r2SCAN+D3 gives barium tetratitanate in Pmmn a static relative permittivity of 43.2. As measured, it has a static permittivity of 40 (ceramic, 298 K).
RPBE gives Ba(N3)2 in P21/m a static relative permittivity of 10.2. As measured, it has a static permittivity of 7.7.
r2SCAN+D4 predicts that cubic strontium germanate has a static relative permittivity of 19.8. In the lab, it shows a static permittivity of 100 (perovskite, approximate, powder compact, capacitance at 100 kHz, decompressed high-pressure phase, far-IR reflectivity and capacitance).
PBE+D3 gives alpha-bismuth tantalate a static relative permittivity of 57.2. When BiTaO4 (phase not stated) is measured, the static permittivity is 43.5 (ceramic, at microwave frequency).
B3LYP predicts that rock-salt CoO in Fm-3m has a static relative permittivity of 15.8. Experimentally, it has a static permittivity of 14 (single crystal, 295 K, infrared reflectivity).
HSE06+D3 gives LiNb3O8 in P21/c a static relative permittivity of 32.8. When LiNb3O8 (P21/c) is measured, the static permittivity is 34.
r2SCAN+rVV10 gives magnesite (MgCO3) in R-3c a static relative permittivity of 6.4. Measurements on MgCO3 (R-3c) find a static permittivity of 8.1 (291 K, at 0.2 MHz).
HSE06+D3 predicts that bismuth oxyselenide in I4/mmm has a static relative permittivity of 129.0. In experiments on it, the static permittivity is 510 (in the basal plane, oscillator fit to far-infrared reflectivity).